KAuCl2 [P63/mmc]; r2SCAN meta-GGA; a-axis lattice constant: 4.869 Å; lattice constant c: 14.63 Å; crystallographic density Dx: 3.395 g/cm³; average nearest-neighbor distance ⟨dNN⟩: 2.487 Å; minimum distance between any two atoms: 2.271 Å
Ag5Cu4 [R3, No. 146], gold substitutional on silver (AuAg) (site 1 of 3), 5% Au substitution; r2SCAN meta-GGA; a-axis lattice constant: 4.821 Å; lattice constant c: 19.93 Å; mean dopant–neighbour distance over the 12 closest atoms: 2.776 Å; relative change in mean atomic volume: 0.108 %
chromium gallium carbide MAX phase [P63/mmc, No. 194], scandium substitutional on chromium (ScCr), site fraction 1/16; r2SCAN meta-GGA (remark: doubtful); a-axis lattice constant: 2.918 Å; lattice constant c: 12.69 Å; mean dopant–neighbour distance over the 3 closest atoms: 2.184 Å; relative change in mean atomic volume: 7.472 %
Ru3Ir [P63/mmc, No. 194]; r2SCAN meta-GGA; a-axis lattice constant: 5.425 Å; lattice constant c: 4.287 Å; crystallographic density Dx: 15.06 g/cm³; average nearest-neighbor distance ⟨dNN⟩: 2.652 Å; minimum distance between any two atoms: 2.649 Å
C54 TiSi2 [Fddd]; r2SCAN meta-GGA; a-axis lattice constant: 4.779 Å; cell parameter along the b axis: 8.226 Å; lattice constant c: 8.523 Å; vs measured: a = 4.8, b = 8.27, c = 8.55 Å (quoted from Rosenkranz and Frommeyer, on the paper's own axes)
ZrTiNb2Ge2 [Fmm2, No. 42]; r2SCAN meta-GGA (remark: doubtful: the k-mesh, or the interpolation on it, may be too coarse); a-axis lattice constant: 5.397 Å; cell parameter along the b axis: 5.408 Å
Na2TcI6 [R-3, No. 148]; r2SCAN+rVV10; a-axis lattice constant: 7.501 Å; lattice constant c: 18.84 Å
PbFCl-type lanthanum fluoride sulfide, bromine substitutional on fluorine (BrF), 12.5% Br substitution; HSE06 hybrid DFT; a-axis lattice constant: 4.079 Å; lattice constant c: 7.215 Å; mean dopant–neighbour distance over the 12 closest atoms: 3.047 Å; relative change in mean atomic volume: 5.330 %
PtTa2Se6, ultrathin sheet; r2SCAN meta-GGA; a-axis lattice constant: 3.409 Å; cell parameter along the b axis: 19.05 Å; distance between the outermost atomic planes: 3.866 Å
Ta3Mn [P4/mmm, No. 123], zirconium substitutional on tantalum (ZrTa) (13-fold site), site fraction 1/24; r2SCAN meta-GGA; a-axis lattice constant: 3.129 Å; lattice constant c: 6.646 Å; mean dopant–neighbour distance over the 13 closest atoms: 2.926 Å; relative change in mean atomic volume: 0.686 %
Ni8Au [I4/mmm, No. 139], palladium substitutional on nickel (PdNi) (next to 2 Au and 10 Ni), 4.17% Pd substitution; r2SCAN meta-GGA; a-axis lattice constant: 7.617 Å; lattice constant c: 3.581 Å; mean dopant–neighbour distance over the 12 closest atoms: 2.585 Å; relative change in mean atomic volume: 1.776 %
La2Ni2Au [Cmmm, No. 65]; r2SCAN meta-GGA; a-axis lattice constant: 3.970 Å; cell parameter along the b axis: 13.94 Å; lattice constant c: 3.875 Å; crystallographic density Dx: 9.174 g/cm³; average nearest-neighbor distance ⟨dNN⟩: 2.706 Å; minimum distance between any two atoms: 2.452 Å
GdPt2In [P63/mmc]; DFT (PBEsol); a-axis lattice constant: 4.545 Å; lattice constant c: 8.942 Å; crystallographic density Dx: 13.75 g/cm³; average nearest-neighbor distance ⟨dNN⟩: 2.806 Å; minimum distance between any two atoms: 2.744 Å; vs measured: a = 4.551, c = 8.993 Å (X-ray diffraction)
B20 RuGe [P213, No. 198], manganese substitutional on ruthenium (MnRu), site fraction 1/16; r2SCAN meta-GGA; a-axis lattice constant: 4.856 Å; mean dopant–neighbour distance over the 13 closest atoms: 2.774 Å; relative change in mean atomic volume: 0.140 %
Rb5AgAs2 [R-3m, No. 166], tin substitutional on arsenic (SnAs), site fraction 1/8; r2SCAN meta-GGA; a-axis lattice constant: 6.022 Å; lattice constant c: 28.48 Å; mean dopant–nearest-neighbour distance: 2.697 Å; relative change in mean atomic volume: 2.773 %
Co3CuAl4 [P4/mmm, No. 123]; r2SCAN meta-GGA; a-axis lattice constant: 2.823 Å; lattice constant c: 11.70 Å; crystallographic density Dx: 6.205 g/cm³; average nearest-neighbor distance ⟨dNN⟩: 2.458 Å; minimum distance between any two atoms: 2.441 Å
W2Mo2S7Te [Pm], Bi substituting for Mo (next to 5 S and 1 Te), 1 in 4; r2SCAN+D3(BJ); a-axis lattice constant: 5.663 Å; cell parameter along the b axis: 3.305 Å; lattice constant c: 12.79 Å; mean dopant–neighbour distance over the 6 closest atoms: 2.714 Å; relative change in mean atomic volume: 5.343 %
Hf4SnS3Se7 [P3m1, No. 156], indium substitutional on hafnium (InHf) (site 2 of 4), site fraction 1/12; r2SCAN+D3(BJ); a-axis lattice constant: 3.722 Å; lattice constant c: 30.74 Å; mean dopant–neighbour distance over the 6 closest atoms: 2.707 Å; relative change in mean atomic volume: 0.263 %
VMoPtNi [Pmmm, No. 47], titanium substitutional on vanadium (Ti_V), site fraction 1/8; r2SCAN meta-GGA; a-axis lattice constant: 3.621 Å; cell parameter along the b axis: 3.776 Å; lattice constant c: 3.951 Å; mean dopant–neighbour distance over the 12 closest atoms: 2.701 Å; relative change in mean atomic volume: 0.533 %
Y5ZrN6 [C2/m]; r2SCAN meta-GGA; a-axis lattice constant: 5.918 Å; cell parameter along the b axis: 10.25 Å; lattice constant c: 5.915 Å; crystallographic density Dx: 6.087 g/cm³; average nearest-neighbor distance ⟨dNN⟩: 2.360 Å; conventional-cell β: 109.5 degrees
Nb5Ga2Sb [I4/mcm, No. 140]; r2SCAN meta-GGA; a-axis lattice constant: 6.802 Å; lattice constant c: 12.21 Å
ZrTiPt2Si2 [P-4m2], Ge substituting for Si (site 2 of 2), 1 in 8; r2SCAN meta-GGA; a-axis lattice constant: 4.240 Å; lattice constant c: 6.004 Å; mean dopant–neighbour distance over the 4 closest atoms: 2.676 Å; relative change in mean atomic volume: 0.390 %
In2Ga2S3Se3 [R3, No. 146]; r2SCAN meta-GGA; a-axis lattice constant: 6.558 Å; lattice constant c: 17.66 Å
TiP [I41md]; r2SCAN meta-GGA; a-axis lattice constant: 3.305 Å; lattice constant c: 11.46 Å; crystallographic density Dx: 4.186 g/cm³; average nearest-neighbor distance ⟨dNN⟩: 2.511 Å; mean separation ⟨d⟩ between titanium and its 6 closest neighbors: 2.525 Å; vs measured: TiP (hexagonal, P63/mmc): density 4.27 g/cm³ (theoretical density)
Mg2Ga2S5 [P-3m1, No. 164]; r2SCAN+D3(BJ); a-axis lattice constant: 3.683 Å; lattice constant c: 15.19 Å
Pb2CdO2I2, sheet; r2SCAN meta-GGA; a-axis lattice constant: 4.039 Å; cell parameter along the b axis: 12.59 Å; distance between the outermost atomic planes: 4.503 Å
MgPbSe2 [R3m, No. 160], bismuth substitutional on magnesium (BiMg), site fraction 1/7; r2SCAN meta-GGA; a-axis lattice constant: 4.042 Å; lattice constant c: 21.74 Å; mean dopant–neighbour distance over the 6 closest atoms: 2.914 Å; relative change in mean atomic volume: 2.711 %
V8Pt [I4/mmm, No. 139]; r2SCAN meta-GGA; a-axis lattice constant: 8.894 Å; lattice constant c: 3.044 Å; crystallographic density Dx: 8.310 g/cm³; average nearest-neighbor distance ⟨dNN⟩: 2.553 Å; minimum distance between any two atoms: 2.502 Å
Pd13Te3 [Fd-3m, No. 227], selenium substitutional on tellurium (SeTe) (site 1 of 2), site fraction 1/6; r2SCAN meta-GGA; a-axis lattice constant: 12.75 Å; mean dopant–neighbour distance over the 8 closest atoms: 2.607 Å; relative change in mean atomic volume: -0.777 %
AlB5N6 [P3m1, No. 156], gallium substitutional on boron (GaB) (site 5 of 5), 20% Ga substitution; HSE06 hybrid DFT; a-axis lattice constant: 2.745 Å; lattice constant c: 13.69 Å; mean dopant–neighbour distance over the 4 closest atoms: 1.829 Å; relative change in mean atomic volume: 13.51 %
NbWMo2Te8 [Pm], Sb substituting for Te (site 7 of 8), 1 in 32; r2SCAN+D3(BJ); a-axis lattice constant: 6.452 Å; cell parameter along the b axis: 3.506 Å; lattice constant c: 13.65 Å; mean dopant–neighbour distance over the 3 closest atoms: 2.784 Å; relative change in mean atomic volume: 0.402 %
Al2Te2ClI [Cm, No. 8]; r2SCAN+D3(BJ); a-axis lattice constant: 15.82 Å; cell parameter along the b axis: 4.085 Å; lattice constant c: 6.448 Å